DFT results

iron copper germanide FeCuGe (Cmcm) / DFT (PBEsol) / mass per unit volume: 8.776 g cm⁻³ / average nearest-neighbor distance ⟨d_NN⟩: 2.408 Å / lattice constant a: 4.059 Å / b-axis length: 7.022 Å / cell length c: 5.099 Å / average nearest-neighbor distance at the 11-coordinate Ge site: 2.557 Å
Au2InAlSSe3 (P1) / HSE06 hybrid DFT / mass per unit volume: 6.364 g cm⁻³ / average nearest-neighbor distance ⟨d_NN⟩: 2.383 Å / lattice constant a: 6.407 Å / b-axis length: 6.440 Å / cell length c: 6.775 Å / average nearest-neighbor distance at the 4-coordinate Au site: 2.797 Å
intermetallic Fe5Co2Pd (R3m) / r2SCAN meta-GGA / mass per unit volume: 8.630 g cm⁻³ / average nearest-neighbor distance ⟨d_NN⟩: 2.430 Å / lattice constant a: 4.080 Å / cell length c: 20.16 Å / average nearest-neighbor distance at the 8-coordinate Pd site: 2.548 Å
intermetallic CuAuSn (R-3m) / DFT (PBEsol) / mass per unit volume: 11.21 g cm⁻³ / average nearest-neighbor distance ⟨d_NN⟩: 2.579 Å / lattice constant a: 4.390 Å / cell length c: 20.19 Å / average nearest-neighbor distance at the 10-coordinate Au site: 2.848 Å
TiNbSn2As2 (P4mm) / r2SCAN meta-GGA / mass per unit volume: 7.338 g cm⁻³ / average nearest-neighbor distance ⟨d_NN⟩: 2.685 Å / lattice constant a: 3.833 Å / cell length c: 8.132 Å / average nearest-neighbor distance at the 8-coordinate Sn site: 2.849 Å
LaY2Co4Sn2 (C2/m) / r2SCAN meta-GGA / mass per unit volume: 7.092 g cm⁻³ / average nearest-neighbor distance ⟨d_NN⟩: 2.561 Å / lattice constant a: 10.43 Å / b-axis length: 4.207 Å / cell length c: 8.473 Å / interaxial angle β in the conventional cell: 95.72 deg
strontium lithium zinc arsenide SrLiZnAs2 (I-4m2) / r2SCAN meta-GGA / mass per unit volume: 4.957 g cm⁻³ / average nearest-neighbor distance ⟨d_NN⟩: 2.706 Å / lattice constant a: 4.192 Å / cell length c: 11.81 Å / average nearest-neighbor distance at the 4-coordinate Li site: 2.552 Å
TiCuGa2 (Cmcm) / r2SCAN meta-GGA / mass per unit volume: 7.096 g cm⁻³ / average nearest-neighbor distance ⟨d_NN⟩: 2.521 Å / lattice constant a: 3.864 Å / b-axis length: 9.720 Å / cell length c: 6.252 Å / average nearest-neighbor distance at the 17-coordinate Ti site: 3.027 Å
tantalum tin selenide TaSn3Se8 (P3m1) / r²SCAN+rVV10 / mass per unit volume: 6.343 g cm⁻³ / average nearest-neighbor distance ⟨d_NN⟩: 2.682 Å / lattice constant a: 3.750 Å / cell length c: 25.13 Å / average nearest-neighbor distance at the 6-coordinate Ta site: 2.647 Å
Mg3AuIn2 (P4/mmm) / r2SCAN meta-GGA / mass per unit volume: 6.603 g cm⁻³ / average nearest-neighbor distance ⟨d_NN⟩: 2.970 Å / lattice constant a: 3.324 Å / cell length c: 11.37 Å / average distance from the Mg site to the atoms in its nearest-neighbour shell: 3.123 Å
intermetallic CaZn (Pm-3m) / r2SCAN meta-GGA / mass per unit volume: 3.589 g cm⁻³ / average nearest-neighbor distance ⟨d_NN⟩: 3.165 Å / lattice constant a: 3.654 Å / shortest interatomic distance involving Zn: 3.165 Å [experiment: CaZn (CrB type, Cmcm): density = 3.23 g/cm³ (X-ray density, X-ray diffraction)]
yttrium niobium oxide Y3NbO7 (Cmcm) / r2SCAN meta-GGA / mass per unit volume: 5.457 g cm⁻³ / average nearest-neighbor distance ⟨d_NN⟩: 2.086 Å / lattice constant a: 10.54 Å / b-axis length: 7.296 Å / cell length c: 7.463 Å / average distance from the Y site to the atoms in its nearest-neighbour shell: 2.341 Å
Ba2SnBi2 (Cmc21) / HSE06 hybrid DFT / mass per unit volume: 6.673 g cm⁻³ / average nearest-neighbor distance ⟨d_NN⟩: 3.203 Å / lattice constant a: 4.722 Å / b-axis length: 22.65 Å / cell length c: 7.551 Å / average nearest-neighbor distance at the 4-coordinate Sn site: 3.154 Å
Cs2RbAsF6 (Fm-3m), (110) plane strained biaxially by +2.4% / HSE06 hybrid DFT / mass per unit volume: 4.088 g cm⁻³ / average nearest-neighbor distance ⟨d_NN⟩: 2.369 Å / minimum first-shell distance around Rb: 2.701 Å / longest Rb bond length in the first coordination shell: 2.789 Å / strain along the (110) plane normal: -2.356 %
NpP (Fm-3m) / DFT (PBEsol) / mass per unit volume: 10.68 g cm⁻³ / average nearest-neighbor distance ⟨d_NN⟩: 2.752 Å / lattice constant a: 5.503 Å / average nearest-neighbor distance at the 6-coordinate P site: 2.752 Å [experiment: a = 5.615 Å (300 K)]
Na3CrI6 (P-31c) / r2SCAN meta-GGA / mass per unit volume: 3.995 g cm⁻³ / average nearest-neighbor distance ⟨d_NN⟩: 2.896 Å / lattice constant a: 7.816 Å / cell length c: 13.87 Å / average distance from the I site to the atoms in its nearest-neighbour shell: 2.778 Å
zirconium iron lead oxide ZrFePb2O6 (Fm-3m) / r2SCAN meta-GGA / mass per unit volume: 8.684 g cm⁻³ / average nearest-neighbor distance ⟨d_NN⟩: 2.098 Å / lattice constant a: 7.952 Å / average nearest-neighbor distance at the 6-coordinate Zr site: 2.079 Å
intermetallic Rh7Co (Fm-3m) / DFT (PBEsol) (remark: not the ground state) / mass per unit volume: 12.22 g cm⁻³ / average nearest-neighbor distance ⟨d_NN⟩: 2.655 Å / lattice constant a: 7.509 Å / average nearest-neighbor distance at the 12-coordinate Rh site: 2.655 Å
calcium tin nitride CaSnN2 (Pmmn) / r2SCAN meta-GGA / mass per unit volume: 5.061 g cm⁻³ / average nearest-neighbor distance ⟨d_NN⟩: 2.118 Å / lattice constant a: 3.586 Å / b-axis length: 4.129 Å / cell length c: 8.278 Å / average nearest-neighbor distance at the 5-coordinate Sn site: 2.133 Å
Zr4Fe7Ge6 (Im-3m), +4.5% biaxial strain in the (001) plane / r2SCAN meta-GGA / mass per unit volume: 7.324 g cm⁻³ / average nearest-neighbor distance ⟨d_NN⟩: 2.592 Å / longest Fe bond length in the first coordination shell: 2.591 Å / strain along the (001) plane normal: -5.174 %
Y2OS2 (P4/nmm) / r²SCAN+D3(BJ) / mass per unit volume: 4.213 g cm⁻³ / average nearest-neighbor distance ⟨d_NN⟩: 2.436 Å / lattice constant a: 3.847 Å / cell length c: 13.73 Å / average distance from the Y site to the atoms in its nearest-neighbour shell: 2.494 Å
GaSeO (P1) / DFT (PBEsol) / mass per unit volume: 5.482 g cm⁻³ / average nearest-neighbor distance ⟨d_NN⟩: 2.080 Å / average distance from the O site to the atoms in its nearest-neighbour shell: 1.916 Å
magnesium zinc gallium oxide MgZnGa4O8 (Amm2) / r2SCAN meta-GGA / mass per unit volume: 6.224 g cm⁻³ / average nearest-neighbor distance ⟨d_NN⟩: 1.975 Å / lattice constant a: 9.649 Å / b-axis length: 2.879 Å / cell length c: 9.538 Å / average nearest-neighbor distance at the 6-coordinate Ga site: 2.003 Å
cesium tin fluoride CsSnF3 (R3c) / r2SCAN meta-GGA / mass per unit volume: 4.492 g cm⁻³ / average nearest-neighbor distance ⟨d_NN⟩: 2.271 Å / lattice constant a: 7.109 Å / cell length c: 15.64 Å / average nearest-neighbor distance at the 6-coordinate Sn site: 2.509 Å
OsCuO3 (R-3) / DFT (PBEsol) / mass per unit volume: 9.720 g cm⁻³ / average nearest-neighbor distance ⟨d_NN⟩: 1.965 Å / lattice constant a: 4.831 Å / cell length c: 15.30 Å / average nearest-neighbor distance at the 6-coordinate Os site: 1.995 Å
aluminum indium gallium nitride Al4InGaN2 (P-6m2) / r2SCAN meta-GGA / mass per unit volume: 4.939 g cm⁻³ / average nearest-neighbor distance ⟨d_NN⟩: 2.238 Å / lattice constant a: 2.936 Å / cell length c: 14.43 Å / average nearest-neighbor distance at the 3-coordinate Al site: 2.073 Å
intermetallic In3Sn4 (C2/m) / DFT (PBEsol) / mass per unit volume: 6.823 g cm⁻³ / average nearest-neighbor distance ⟨d_NN⟩: 3.045 Å / lattice constant a: 7.772 Å / b-axis length: 4.412 Å / cell length c: 11.93 Å / interaxial angle β in the conventional cell: 102.9 deg
intermetallic MnCo2Al2Ga2 (Fmm2) / DFT (PBEsol) / mass per unit volume: 6.727 g cm⁻³ / average nearest-neighbor distance ⟨d_NN⟩: 2.418 Å / lattice constant a: 7.963 Å / b-axis length: 7.967 Å / cell length c: 11.40 Å
strontium chromium fluoride SrCrF4 (I4/mcm), spins antiparallel between neighbouring (101) planes / r2SCAN meta-GGA / mass per unit volume: 4.066 g cm⁻³ / average nearest-neighbor distance ⟨d_NN⟩: 2.057 Å [experiment: SrCrF4 (I-4c2): density = 4.11 g/cm³ (direct density measurement)]
MgSiB4 (Pmmm) / r2SCAN meta-GGA / mass per unit volume: 2.964 g cm⁻³ / average nearest-neighbor distance ⟨d_NN⟩: 1.957 Å
tantalum tungsten boride TaWB (P4/mbm) / DFT (PBEsol) / mass per unit volume: 16.31 g cm⁻³ / average nearest-neighbor distance ⟨d_NN⟩: 2.305 Å / lattice constant a: 5.617 Å / cell length c: 4.848 Å / average nearest-neighbor distance at the 15-coordinate Ta site: 2.821 Å
Hg3Cd5S7Se (P3m1) / r2SCAN meta-GGA / mass per unit volume: 5.825 g cm⁻³ / average nearest-neighbor distance ⟨d_NN⟩: 2.561 Å / lattice constant a: 4.201 Å / cell length c: 27.37 Å / average nearest-neighbor distance at the 4-coordinate Cd site: 2.565 Å